DFT results

In the lab, AgGaSe2 (I-42d) shows a band gap of 1.83 eV (polycrystal, 10 K, photoluminescence). Calculations on chalcopyrite AgGaSe<sub>2</sub> with GW (G₀W₀@PBEsol) yield a theoretical band gap of 0.98 eV.

Calculations on V2Ti2O7 (space group C2/m) with DFT (r2SCAN) yield a shortest distance between two atoms of 1.771 Å.

Calculations on C<sub>7</sub>Hf<sub>2</sub>Nb<sub>2</sub>Ta<sub>3</sub> (space group I4mm) with DFT (PBEsol) yield an energy of formation of -0.77 eV/atom.

With PBEsol+DMFT, we obtain for L21 AlCo<sub>2</sub>Mn a largest lasting moment of a d shell in the paramagnet of 3.189 μB and a largest instantaneous moment of a d shell of 3.422 μB.

With revTPSS, we obtain for a tellurium dopant on a chlorine site (Te<sub>Cl</sub>) in ClNa (space group Immm) (1-in-16 doping, with +0.75% equibiaxial strain parallel to (110)) a net spin moment of the cell of 1 μB and a largest spin moment on one atom of 0.437 μB.

With PET-MAD-S 1.6+D3(BJ) (machine-learned potential), we obtain for a 2D slab of ordered MgBr<sub>0.5</sub>I<sub>1.5</sub> (space group Pm) (number of layers: 3) a cleavage energy of 0.21 J/m2.

Calculations on the (11-20) facet of ordered In<sub>0.25</sub>Al<sub>0.75</sub>As (space group P3m1) (thickness t = 6.1 Å) with N12-SX yield an ionization energy of 5.68 eV.

Calculations on a phosphorus dopant on an oxygen site (P<sub>O</sub>) (site 2 of 2) in Bi<sub>2</sub>LaO<sub>6</sub>Sc (space group R3) (site fraction 1/24) with HSE12 yield a theoretical gap between filled and empty levels of 1.646 eV, a net spin moment of the cell of 1 μB and a largest spin moment on one atom of 0.398 μB.

With r²SCAN+rVV10, we obtain for the (11-20) surface of Sc4PtNi2Au (space group R-3m) (9.1 Å film) (remark: doubtful: it includes the strain energy of another functional's geometry) a surface energy of 1.52 J/m2.

With r²SCAN+SOC, we obtain for the (10-10) facet of In<sub>3</sub>Ir<sub>2</sub>Ti<sub>3</sub> (space group P-62m) (thickness t = 6.3 Å) (remark: doubtful: it includes the strain energy of another functional's geometry) a surface energy of 1.96 J/m2.

Calculations on a neutral magnesium-on-scandium antisite (Mg<sub>Sc</sub>) in CMgSbSc<sub>2</sub> (space group P4/mmm) (periodic cell with 30 atoms) with DFT (PBEsol) yield a density of states within about 0.4 eV of the Fermi level of 0.381 states/eV per atom.

With r²SCAN+D4, we obtain for a tellurium dopant on a sulfur site (Te<sub>S</sub>) in In<sub>2</sub>S<sub>3</sub> (space group R-3c) (site fraction 1/24) a substitution energy of 1.33 eV.

With PET-OMat-S (machine-learned potential), we obtain for an indium dopant on an aluminum site (In<sub>Al</sub>) (site 2 of 3) in Al<sub>5</sub>Ir<sub>4</sub>Ta (space group P4/mmm) (site fraction 1/20) a substitution energy of 1.78 eV.

Calculations on CuPd7Ag10 (space group Cm) (middle pair) with DFT (PBEsol) yield a density of states within about 0.4 eV of the Fermi level of 0.409 states/eV per atom.

When BaF2 (fluorite, Fm-3m) is measured, the surface energy is 0.28 J/m² (controlled cleavage). With DFT (r2SCAN), we obtain for the (110) facet of cubic BaF<sub>2</sub> (thickness t = 10.9 Å) a surface energy of 0.50 J/m2.

With DFT (PBEsol), we obtain for Co5Ga4Al (space group P4/mmm) a density of states within about 0.2 eV of the Fermi level of 0.618 states/eV per atom, a shear modulus (Hill average) of 85.27 GPa, a Young's modulus (Hill average) of 224.0 GPa, an elastic constant C11 of 259.7 GPa, an elastic constant C12 of 172.5 GPa and an elastic constant C13 of 167.8 GPa.